Calculated properties

According to PBE, monoclinic K1 La2 Rb1 Te4 (space group C2/m, no. 12) (under uniaxial strain of +1.5% in the [001] direction) has an average volume per atom of 41.0 Å³/atom. At the r2SCAN level, tetragonal Al2 As1 Sb1 (space group P-4m2, no. 115) shows an average volume per atom of 26.0 Å³/atom. At the PET-OMat-S (machine-learned potential) level, cubic barium zirconate (space group Pm-3m, no. 221) (P = 8 GPa, initial structure Pm-3m) shows an average volume per atom of 14.5 Å³/atom. Measurements on BaZrO3 (Pm-3m) at ambient pressure find a volume of 14.73 Å³/atom (diffraction). At the PBE+U level, monoclinic Cd1 Co1 O5 P1 (space group C2, no. 5) shows an average volume per atom of 13.6 Å³/atom. At the PET-MAD-S 1.6 (machine-learned potential) level, rammelsbergite (nickel diarsenide) shows an average volume per atom of 16.3 Å³/atom. Experimentally, it has a volume of 16.29 Å³/atom (diffraction). At the PBE level, monoclinic Bi1 Cu1 Mn2 Te4 (space group Cm, no. 8) ((010)-plane biaxial strain: +1.5%) shows an average volume per atom of 33.3 Å³/atom. According to PBE, rhombohedral Cl12 K4 Sc1 Ta1 (space group R-3m, no. 166) has an average volume per atom of 29.8 Å³/atom. According to PBEsol, monoclinic Ag2 C4 N4 S4 Zn1 (space group C2/c, no. 15) (under uniaxial strain of -1.5% in the [100] direction) has an average volume per atom of 20.1 Å³/atom. Experimentally, unstrained Ag2 C4 N4 S4 Zn1 (C2/c) has a volume of 19.50 Å³/atom (178 K, diffraction). According to PET-MAD-S 1.6 (machine-learned potential), orthorhombic Ge4 Si2 Ta3 (space group C222, no. 21) (under uniaxial strain of -2% in the [001] direction) has an average volume per atom of 15.2 Å³/atom. According to PBEsol, monoclinic In1 N3 Si1 Zn1 (space group Cc, no. 9) ((001)-plane biaxial strain: +2.4%) has an average volume per atom of 12.2 Å³/atom. According to PET-OMat-S (machine-learned potential), alpha-germanium telluride (space group R3m, no. 160) has an average volume per atom of 28.3 Å³/atom. Measurements on GeTe (Fm-3m) find a volume of 27.16 Å³/atom (diffraction). At the LDA level, hexagonal As2 P1 Y1 Zn3 (space group P-6m2, no. 187) shows an average volume per atom of 24.6 Å³/atom. At the PET-OMAD-S+D3(BJ) (machine-learned potential) level, cubic aluminum nitride (space group F-43m, no. 216) ((001)-plane biaxial strain: +1.6%) shows an average volume per atom of 10.5 Å³/atom. In experiments on unstrained AlN (P63mc), the volume is 10.43 Å³/atom (diffraction). At the PET-OMAD-S (machine-learned potential) level, tetragonal Bi2 Ge1 Se2 Te2 (space group I-4m2, no. 119) shows an average volume per atom of 28.8 Å³/atom. According to PET-OMat-S (machine-learned potential), monoclinic Fe1 Ni1 (space group Cm, no. 8) ((001)-plane biaxial strain: -1%) has an average volume per atom of 11.1 Å³/atom. Measurements on unstrained Fe1 Ni1 (P4/mmm) find a volume of 11.49 Å³/atom (diffraction). At the LDA level, trigonal Ag1 Cl2 Na1 (space group P-3m1, no. 164) ((0001)-plane biaxial strain: -0.75%) shows an average volume per atom of 20.1 Å³/atom. According to r²SCAN+rVV10, hexagonal Sb4 Sn3 (space group P63/m, no. 176) (P = 3 GPa) has an average volume per atom of 25.9 Å³/atom. At the PET-MAD-S 1.6 (machine-learned potential) level, monoclinic Ge3 Ni4 Si1 (space group Pm, no. 6) ((001)-plane biaxial strain: +2%) shows an average volume per atom of 13.1 Å³/atom. At the PBE+D3(BJ) level, cadmoselite (cadmium selenide) ((11-20)-plane biaxial strain: +0.8%) shows an average volume per atom of 29.1 Å³/atom. In experiments on unstrained CdSe (P63mc), the volume is 28.05 Å³/atom (diffraction). At the PBEsol level, hcp aluminum shows an average volume per atom of 16.3 Å³/atom. In the lab, Al (Fm-3m) shows a volume of 16.60 Å³/atom (diffraction). At the PBEsol level, LaHO2 (space group P21/m) (-1.5% biaxial strain in the (001) plane) shows an average volume per atom of 12.8 Å³/atom. According to PBEsol, alpha-lithium antimonide has an average volume per atom of 19.4 Å³/atom. In the lab, it shows a volume of 19.88 Å³/atom (diffraction). According to PBE+D3(BJ), trigonal Ga4 S1 Se1 Te2 (space group P3m1, no. 156) ((0001)-plane biaxial strain: +1.2%) has an average volume per atom of 26.8 Å³/atom. At the r2SCAN level, Nb2AlC MAX phase shows an average volume per atom of 14.5 Å³/atom. According to revTPSS, trigonal B1 In1 N2 (space group P3m1, no. 156) has an average volume per atom of 10.5 Å³/atom. At the PBEsol level, monoclinic O6 Si2 Sn1 (space group C2, no. 5) (under uniaxial strain of -1% in the [001] direction) shows an average volume per atom of 14.1 Å³/atom. According to PBEsol, cubic aluminum fluoride (under uniaxial strain of +1.5% in the [001] direction) has an average volume per atom of 11.9 Å³/atom. As measured, unstrained AlF3 (R-3c) has a volume of 10.92 Å³/atom (diffraction). At the PBEsol level, tetragonal N3 Nb2 Ti1 (space group I4/mmm, no. 139) shows an average volume per atom of 10.1 Å³/atom. At the PET-OMAD-S (machine-learned potential) level, NaAlTe2 (space group I4/mcm) (+3% uniaxial strain along [100]) shows an average volume per atom of 28.1 Å³/atom. According to LDA, monoclinic O6 Si2 Ti1 (space group C2, no. 5) ((001)-plane biaxial strain: -1.5%) has an average volume per atom of 12.8 Å³/atom. At the PET-MAD-S 1.6 (machine-learned potential) level, tetragonal Ag1 O1 S1 Y1 (space group I-4m2, no. 119) (P = 6 GPa) shows an average volume per atom of 16.9 Å³/atom. At the MACE-MPA-0 (machine-learned potential) level, trigonal Fe4 O9 Ta2 (space group P-3c1, no. 165) shows an average volume per atom of 11.8 Å³/atom.